DFT results

compound; space group; case; functional; remark; result; experiment
trigonal Cd3Hg3SSe5; P3m1; -; GGA-PBE; doubtful; "shear modulus (Hill average) 12.86 GPa; Young's modulus (Hill average) 35.18 GPa; elastic constant C11 61.81 GPa; elastic constant C12 40.47 GPa; elastic constant C13 30.41 GPa; elastic constant C33 73.92 GPa"; -
tetragonal FeCo2PtNi4 intermetallic; P4mm; -; MACE-MPA-0 (machine-learned potential); -; volume 11.7 Å³ per atom; -
trigonal Mg3STe2; P-3m1; -; GGA-PBEsol; -; formation energy -0.98 eV per atom; -
zinc-blende GaN; F-43m; -2.4% biaxial strain in the (110) plane; PET-OMat-S (machine-learned potential); without LO-TO splitting; highest zone-center phonon frequency 551 cm⁻¹; unstrained GaN (F-43m): highest zone-centre phonon 552 cm⁻¹
Sb2Te3; R-3m; -3% biaxial strain in the (0001) plane; PBE+D3(BJ); -; "energy relative to the unstrained cell 13.17 meV/atom; mean in-plane stress, positive in tension -2.197 GPa"; -
δ′-Ti2N; I4_1/amd; -; DFT-LDA; -; density of states within about 0.2 eV of the Fermi level 0.430 states/eV per atom; -
trigonal Ge2S3Se; P3m1; -; PBE+D3(BJ); -; "density 4.439 g/cm³; mean distance to the nearest neighbour 2.446 Å; lattice constant a 3.454 Å; lattice constant c 23.20 Å; mean distance from the Ge site to its 6 nearest neighbours 2.456 Å"; -
monoclinic Ti2TaCo3 intermetallic; Cm; -; r²SCAN; doubtful: it includes the strain energy of another functional's geometry; formation energy -0.04 eV per atom; -
monoclinic gallium aluminum sulfide (GaAlS3); Cm; -; GGA-PBE; -; volume 19.5 Å³ per atom; -
monoclinic ZrSi3O8; C2; -; PET-OMat-S (machine-learned potential); -; volume 18.4 Å³ per atom; -
tetragonal ZrNb5CN5; P4mm; uniaxial [001] strain of +1.6%; GGA-PBEsol; -; "density of states within about 0.4 eV of the Fermi level 0.442 states/eV per atom; uniaxial stress, positive in tension 4.783 GPa"; -
tetragonal hafnium zirconium titanium selenide (HfZr2TiSe8); I-42m; -; PBEsol+U; doubtful; mean electron effective mass 0.90 electron masses; -
wolframite-type ScTaO4; -; ε_biax = -4.5% in the (001) plane; r²SCAN; without LO-TO splitting; highest zone-center phonon frequency 887 cm⁻¹; -
T′-La2CuO4; -; uniaxial [100] strain of +1.5%; GGA-PBEsol; -; "energy relative to the unstrained cell 1.370 meV/atom; uniaxial stress, positive in tension 2.243 GPa"; -
AuNiIn8; C222; -; GGA-PBEsol; without LO-TO splitting; highest zone-center phonon frequency 188 cm⁻¹; -
trigonal titanium sulfide (TiS2); P-3m1; ε_biax = +2% in the (0001) plane; DFT-LDA; without LO-TO splitting; highest zone-center phonon frequency 375 cm⁻¹; -
rhombohedral platinum nickel telluride (PtNiTe2); R3m; +1.6% (0001) biaxial strain, out-of-plane dimension fixed; PET-OMAD-S (machine-learned potential); -; "energy relative to the unstrained cell 6.950 meV/atom; mean in-plane stress, positive in tension 3.223 GPa"; -
tetragonal Zn4SeTe3; I-42m; -; r²SCAN; -; mean electron effective mass 0.12 electron masses; -
CrB-type ZrNi; -; ε_biax = -2.4% in the (001) plane; r²SCAN; -; volume 16.2 Å³ per atom; unstrained ZrNi (Cmcm): volume 16.65 Å³/atom (diffraction)
trigonal tantalum vanadium sulfide (Ta3VS8); P3m1; -; HSE; -; calculated band gap 0.00 eV; -
CdZnGa4O8; F-43m; -; SevenNet-l3i5 (machine-learned potential); -; formation energy -1.69 eV per atom; -
trigonal molybdenum chromium nitride (Mo3CrN4); P-3m1; -; GGA-PBEsol; -; formation energy -0.60 eV per atom; -
PtCo2Ni; P3m1; -; GGA-PBE; doubtful: it includes the strain energy of another functional's geometry; formation energy 0.03 eV per atom; -
MnFeCo6; P4/mmm; -1.6% biaxial strain in the (110) plane; SevenNet-0 (machine-learned potential); -; "energy relative to the unstrained cell 4.569 meV/atom; mean in-plane stress, positive in tension -4.141 GPa"; -
Li2NbTaSe6; R-3; -; PET-OMAD-S (machine-learned potential); -; "elastic constant C44 41.72 GPa; Poisson's ratio (Hill average) 0.205; longitudinal speed of sound in a polycrystal 3.880 km/s; transverse speed of sound in a polycrystal 2.365 km/s; elastic Debye temperature 282.9 K"; -
cubic CdS; F-43m; -; PET-OMat-S (machine-learned potential); -; "shear modulus (Hill average) 18.56 GPa; Young's modulus (Hill average) 49.91 GPa; elastic constant C11 68.02 GPa; elastic constant C12 46.44 GPa; elastic constant C44 26.67 GPa; Poisson's ratio (Hill average) 0.345"; "CdS (P63mc): Young's modulus 41 GPa (polycrystal, 298 K), Poisson's ratio 0.364 (isotropic average of measured elastic constants); CdS (hexagonal, P63mc): shear modulus 15 GPa (polycrystal, 293 K)"
tetragonal FeCoNi6 intermetallic; P4/mmm; -; GGA-PBEsol; -; formation energy -0.03 eV per atom; -
trigonal NiCo2SiGe; P3m1; -; GGA-PBEsol; -; density of states within about 0.2 eV of the Fermi level 0.779 states/eV per atom; -
BSb; F-43m; -; r²SCAN; -; static dielectric constant 11.4; -
tetragonal IrPtCuAl3 intermetallic; P4mm; -; MACE-MPA-0 (machine-learned potential); -; formation energy -0.70 eV per atom; -
YRu2P2; I4/mmm; -1% uniaxial strain along [001]; r²SCAN; -; volume 15.5 Å³ per atom; -
monoclinic Sc4Se3Te3; C2; -; GGA-PBEsol; doubtful; lattice constant a 11.43 Å; -